DFT results

compound; space group; method; result; experiment
hexagonal Pb₃Y₅; P6₃/mcm; BEEF-vdW, with its ensemble's spread; enthalpy of formation -0.53 eV/atom; formation enthalpy = -518.4 kJ/mol (high-temperature direct synthesis calorimetry)
orthorhombic Ga₂CoO₄; Imma; r2SCAN+D4; spin contribution to the Co magnetic moment 2.53 μB; -